## MgLaNiSi2 (I-4m2), on the lattice of MgLaPdSi2
DFT-LDA results
theoretical band gap Eg: 0.00 eV

## MgLa2Hg3 (P4/mmm)
HSEsol results
theoretical band gap Eg: 0.00 eV

## Na2LiAlH6 (Fm-3m)
HSE06 hybrid DFT results
theoretical band gap Eg: 3.79 eV

## K2PbBiSb (Ima2)
HSE06 hybrid DFT results
theoretical band gap Eg: 0.41 eV

## Sc6O (P-31m), pressurized to 1.5 GPa
optB88-vdW results
theoretical band gap Eg: 0.00 eV

## tetragonal YC2 (I4/mmm), under uniaxial strain of -2% in the [110] direction
HSE06 hybrid DFT results
theoretical band gap Eg: 0.00 eV
measured: unstrained YC2 (CaC2 type (C11a), body-centred tetragonal, I4/mmm): band gap 0 eV (a metal, no gap)

## tetragonal zircon BiVO4 (I41/amd)
HSE06 hybrid DFT results
theoretical band gap Eg: 3.73 eV

## MgGeO3 (R32), at the lattice parameters of MgSiO3
B3PW91 results
theoretical band gap Eg: 6.35 eV
measured: unstrained MgGeO3 (Pbca): optical gap 5.68 eV (polycrystal, 295 K, diffuse reflectance)

## Na2MgHgF6 (R3), under uniaxial strain of -0.5% in the [1-100] direction
GW (G0W0 from PBE) results
theoretical band gap Eg: 6.04 eV

## Mg3BN3 (P6_3/mmc), -1.5% (0001) biaxial strain
HSE06 hybrid DFT results
theoretical band gap Eg: 2.77 eV

## MgCd2CuO4 (R3m)
HSE06 hybrid DFT results
remark: doubtful
theoretical band gap Eg: 0.83 eV

## Sr4Au4AsP3 (Imm2)
HISS results
theoretical band gap Eg: 0.76 eV

## SnGe3Se3Te (Pm), -0.8% biaxial strain in the (001) plane
HSE06 hybrid DFT results
theoretical band gap Eg: 0.85 eV

## YSeI (Pmmn), at the lattice parameters of YSI
rVV10 results
theoretical band gap Eg: 1.93 eV

## SrCu2SiS4 (I-42m), +3.6% (001) biaxial strain
DFT (PBEsol) results
theoretical band gap Eg: 0.76 eV
measured: unstrained SrCu2SiS4 (P3121): band gap 3.04 eV (powder, 295 K, diffuse reflectance)

## MoAl4 (R-3m)
optB88-vdW results
theoretical band gap Eg: 0.00 eV

## BaY2O4 (Fd-3m)
DD-RSH-CAM results
theoretical band gap Eg: 6.27 eV

## Pb7HgTe8 (Pmmm)
DFT (PBEsol) results
remark: doubtful: the gap is so narrow that the bands may be crossed or inverted
theoretical band gap Eg: 0.05 eV

## P4Se3 (Pnma)
HSE06+D3(BJ) results
theoretical band gap Eg: 2.11 eV

## Ga3Al2P3Sb2 (Imm2), -3% (001) biaxial strain
PBE0 results
theoretical band gap Eg: 1.27 eV

## Be2Si2Bi3Sb (C2)
HSE06 hybrid DFT results
theoretical band gap Eg: 0.74 eV

## Na2PtI6 (R-3)
r2SCAN meta-GGA results
theoretical band gap Eg: 1.21 eV

## In2Ga4AlP7 (Imm2), under uniaxial strain of -2% in the [100] direction
DFT-LDA results
theoretical band gap Eg: 1.09 eV

## Ca2PdSi (Amm2)
HSE06 hybrid DFT results
theoretical band gap Eg: 0.00 eV